DFT results

Formula; Symmetry; Case; Functional; Remark; Result; experiment
ordered W0.5Mo0.5Si2; C2/m, no. 12; +1.5% equibiaxial strain in (001); DFT (PBE); -; "D(E) averaged from about 0.2 eV below to about 0.2 eV above E_F 0.106 states/eV per atom; strain energy per atom 9.137 meV per atom; average in-plane stress (tensile positive) 7.022 GPa"; -
O8TaTiV2; Cm, no. 8; -3% biaxial strain in (001), no Poisson relaxation; DFT (PBEsol); -; "mean distance to the closest neighbouring atom 1.830 Å; shortest O–neighbor distance in the first coordination shell 1.719 Å; maximum first-shell O–neighbour separation r_max 2.196 Å"; -
zinc-blende SiGe; F-43m; -0.75% biaxial strain in the (001) plane; WC; -; electron band mass 0.27 mₑ; -
GaSc3O6; R-3; at 12 GPa; r2SCAN meta-GGA; -; cell volume per atom 11 A^3/atom; -
CuMn2AsSe4; Cm; -1% biaxial strain in the (001) plane; DFT (PBEsol); -; "maximum first-shell Mn–neighbour separation r_max 2.490 Å; lattice strain Δd/d_0 of the (001) planes 1.200 %"; -
rutile O2Ti; -; under uniaxial strain of +1% in the [100] direction; MS2; -; calculated minimum direct band gap 2.296 eV; unstrained O2Ti (rutile, P42/mnm): smallest direct gap 3.2 eV
CeCuHSi; P-3m1, no. 164; -; DFT (PBE); -; formation enthalpy -0.6 eV per atom; -
V; Im-3m; -; DFT (PBEsol); -; cell volume per atom 13 A^3/atom; volume 13.86 Å³/atom (diffraction)
C5Ta3W2; R-3m, no. 166; shear strain of +1.8% between the [1-100] and [11-20] directions; PET-OMat-S (machine-learned potential); -; "strain energy per atom 1.896 meV per atom; shearing stress 3.053 GPa"; -
CdCrO2; P2_1/m, no. 11; -; DFT (PBEsol); -; formation enthalpy -1.1 eV per atom; -
CoAgAl; I4mm; +1.6% uniaxial strain along [001]; DFT (PBE); -; "⟨v_F⟩ 4.354 10⁵ m/s; strain energy per atom 0.726 meV per atom; uniaxial normal stress (compression negative) 1.052 GPa"; -
Ti6BSn2; P-62m; -; PET-OMat-S (machine-learned potential); -; "Voigt–Reuss–Hill shear modulus 67.09 GPa; polycrystalline Young's modulus (Hill) 168.6 GPa; second-order elastic constant C11 201.7 GPa; second-order elastic constant C12 71.96 GPa; second-order elastic constant C13 81.14 GPa; second-order elastic constant C33 168.2 GPa"; -
Zr4Mo5Fe3; C2/m; -; PET-OMat-S (machine-learned potential); -; cell volume per atom 17 A^3/atom; -
Ba2HfO6Pb; P4/mmm, no. 123; -; vdW-DF-C09; -; cell volume per atom 15 A^3/atom; -
LiBiO3; R-3; -; vdW-DF-cx; -; electron band mass 0.31 mₑ; -
Ge2IrNi3Si2; Pm, no. 6; -; DFT (PBE); -; formation enthalpy -0.4 eV per atom; -
ordered GeS0.5Se0.5; -; two-dimensional crystal; HSE06@PBE; -; calculated band gap E_g 2.0 eV; -
body-centered cubic Na; -; -; r2SCAN+D3(BJ); -; cell volume per atom 36 A^3/atom; volume 39.49 Å³/atom (293 K, diffraction)
L12 PdPt3; -; -; DFT (PBEsol); -; "ν_VRH 0.378; longitudinal wave speed c_L in a polycrystal 4.349 km/s; transverse elastic wave velocity in the polycrystal 1.930 km/s; Debye temperature derived from elastic moduli 263.7 K"; -
AlGa2N3; P3m1, no. 156; P3m1 ordered phase, 33% dissimilar pairs; r2SCANh; -; calculated band gap E_g 3.7 eV; AlGa2N3 (alloy, P63mc): band gap 4.09 eV (film, photoluminescence peak)
Al3Zr4; P6/mmm, no. 191; -2.4% equibiaxial strain in (0001); r2SCAN meta-GGA; -; "length of lattice vector a 5.309 Å; unit cell dimension c 5.464 Å; density ρ 5.552 g cm⁻³; mean distance to the closest neighbouring atom 2.760 Å; shortest Zr–neighbor distance in the first coordination shell 2.613 Å; maximum first-shell Zr–neighbour separation r_max 3.332 Å"; "unstrained Al3Zr4 (P6/mmm): density 5.3 g/cm³; unstrained Al3Zr4 (Z, P6/mmm): a = 5.433, c = 5.39 Å"
W2MoSi6; C2/m; +0.75% uniaxial strain along [100]; rev-vdW-DF2; -; D(E) averaged from about 0.2 eV below to about 0.2 eV above E_F 0.093 states/eV per atom; -
F3Li2Na; I4/mmm, no. 139; -; DFT (PBE); -; compression modulus 56 GPa; -
Hf4CO3; Pmmm; -; MACE-MPA-0 (machine-learned potential); -; formation enthalpy -2.1 eV per atom; -
FPV; Cmmm, no. 65; constrained to the NbPF lattice; DFT (PBEsol); -; net magnetic moment μ 0.4 μB/atom; -
Hf2O6PbSr; I-42m, no. 121; -; WC; doubtful; electron band mass 0.44 mₑ; -
GaInO4Zn; R3m, no. 160; -4.5% strain along [0001], no Poisson relaxation; DFT-LDA; -; uniaxial normal stress (compression negative) -14.02 GPa; -
ordered InGa0.5Al0.5O3; P-6m2, no. 187; -; PBE+D4; -; electron band mass 0.22 mₑ; -
CrNiO3; R3, no. 146; -; PET-OMat-S (machine-learned potential); doubtful; wavenumber of the lowest-lying optical phonon at the Brillouin zone centre (negative if imaginary) 171.8 cm^-1; -
2H-Te2W; -; -; rev-vdW-DF2; -; cell volume per atom 25 A^3/atom; -
Al3CrO6; R3, no. 146; under 6 GPa; PBE+U; -; net magnetic moment μ 0.3 μB/atom; -
CdPbSeTe; Pmm2, no. 25; -; PBE+D3(BJ); -; formation enthalpy -0.3 eV per atom; -